Experiment gives YAl3(BO3)4 (R32) an optical gap of 7.5 eV (ultraviolet transmission cutoff).
Q: What does G₀W₀@r2SCAN give for YAB (YAl3(BO3)4) in R32?
A: The computed G0W0 band gap is 8.91 eV.